First-principles data

HSE06 hybrid DFT run on rhombohedral BFO in R3c, #161, +1% biaxial strain in the (11-20) plane finished: electron effective mass = 2.24 electron masses
HSE06 hybrid DFT run on Cd4MgSe5 in I-4, #82 finished: calculated band gap = 1.90 eV
r2SCAN meta-GGA run on PbMgSn3Se2Te3 in Amm2, #38, +1% biaxial strain in the (001) plane finished: mean in-plane stress, positive in tension = 1.139 GPa
HSE06 hybrid DFT run on HfNiSi3 in Cmmm, #65 finished: density of states within about 0.2 eV of the Fermi level = 0.159 states/eV per atom
DD-RSH-CAM run on K2MgBr2Cl2 in I4/mmm, #139 finished: calculated smallest direct gap = 7.676 eV
GGA-PBEsol run on Sr4Ir4Ga2PbGe in I4mm, #107 finished: volume = 23.5 Å³ per atom
r2SCAN meta-GGA run on Mn2Co3GaS8 in R-3m (remark: not the ground state) finished: elastic constant C44 = 40.08 GPa, largest spin moment on one atom = 4.156 μB, Poisson's ratio (Hill average) = 0.298, longitudinal speed of sound in a polycrystal = 6.126 km/s, transverse speed of sound in a polycrystal = 3.287 km/s, elastic Debye temperature = 426.3 K
SevenNet-0 (machine-learned potential) run on Cd5MnPt6 in Immm (remark: without LO-TO splitting) finished: highest zone-center phonon = 175 cm⁻¹
PET-OMat-S (machine-learned potential) run on Hg5ZnS2Te4 in Cm (remark: without LO-TO splitting) finished: highest zone-center phonon = 269 cm⁻¹
MS2 run on CdTaNi2 in P4/mmm finished: density of states within about 0.2 eV of the Fermi level = 0.460 states/eV per atom, mean Fermi velocity = 4.384 10⁵ m/s
r²SCAN+rVV10 run on C4H8N2S2 in C2/c, #15, at 6 GPa finished: volume = 7.6 Å³ per atom; vs measured: C4H8N2S2 (C2/c) at ambient pressure: volume 9.57 Å³/atom (273 K, diffraction)
r2SCAN meta-GGA run on K2PdO2 in Immm finished: volume = 16.2 Å³ per atom
HSE06 hybrid DFT run on TiMo4Cu in F-43m, #216 finished: calculated band gap = 0.00 eV
r2SCAN meta-GGA run on K2PdS2 in Cmc2_1, #36 finished: transverse speed of sound in a polycrystal = 2.117 km/s, elastic Debye temperature = 241.8 K
r²SCAN+D3(BJ) run on Kr in P63/mmc finished: volume = 46.3 Å³ per atom
WC run on Ti3Al in P63/mmc (remark: doubtful: it includes the strain energy of another functional's geometry) finished: formation energy = -0.28 eV per atom; vs measured: formation enthalpy -96 kJ/mol
GGA-PBEsol run on manganese(II) hexafluorotitanate in R-3, #148 finished: calculated band gap = 1.17 eV
GGA-PBEsol run on YbNi2Ge2 in I4/mmm, #139 (remark: doubtful: two programs disagree under PBEsol) finished: density of states within about 0.2 eV of the Fermi level = 0.623 states/eV per atom
rev-vdW-DF2 run on Pd2Te3 in R-3m, #166 finished: volume = 23.8 Å³ per atom
HSE06+D3(BJ) run on VMoS4 in C2/m, #12 finished: volume = 15.9 Å³ per atom
PBEsol+DMFT run on Ta3VMn4Co8 in Pm-3m, #221, +1.5% biaxial strain in the (111) plane finished: largest lasting moment of a d shell in the paramagnet = 3.457 μB, largest instantaneous moment of a d shell = 3.633 μB
HSE06 hybrid DFT run on Cd3Zn3Se5Te in P3m1, #156, -0.8% biaxial strain in the (0001) plane finished: calculated smallest direct gap = 1.334 eV, energy relative to the unstrained cell = 1.257 meV/atom, mean in-plane stress, positive in tension = -0.774 GPa
MACE-MPA-0 (machine-learned potential) run on TaMo2 in P6_3/mmc, #194 finished: bulk modulus = 225 GPa
r²SCAN+SOC run on Ta3TiC2Pb2 in P3m1 finished: calculated band gap = 0.00 eV